Simulation summary

| compound | space group | case | functional | result | experiment |
|---|---|---|---|---|---|
| Zr2ZnAl3 | R-3m | - | DFT (r2SCAN) | mean density of states in a window of roughly ±0.2 eV centred on EF 0.487 states/eV per atom | - |
| Ag4IrCu | I422 | - | DFT (r2SCAN) | ρ0 × λ (∥ c) 19.05 10⁻¹⁶ Ω m² | - |
| NaBO2 | C2/c | - | HSE06+D3 | average Na-site bond length (2 nearest neighbors) 2.267 Å | - |
| YCd2AsO6 | R3 | - | DFT (r2SCAN) | lowest zone-centre optic mode frequency (negative when imaginary) 80.57 cm-1 | - |
| InS | R3m | -3.6% equibiaxial strain in (0001) | BEEF-vdW | mean atomic volume 27.7 Å³ per atom | unstrained InS (Pnnm): volume 23.29 Å³/atom (diffraction) |
| Sn2Mo2CGe3 | Pmm2 | - | AM05 | theoretical energy band gap 0.00 eV | - |
| LaPdMnGe2 | I-4m2 | - | DFT-PBEsol | mean atomic volume 18.7 Å³ per atom | - |
| L12 TiIr3 | Pm-3m | at 5 GPa | DFT (r2SCAN) | a-axis length 3.832 Å; ρ_calc 18.44 g/cm^3; ⟨dNN⟩ 2.709 Å; smallest first-neighbour distance of titanium 2.709 Å; maximum distance from Ti to its first-shell neighbors 2.709 Å; relative volume change -1.501 % | TiIr3 (Pm-3m) at ambient pressure: a = 3.858 Å (diffraction) |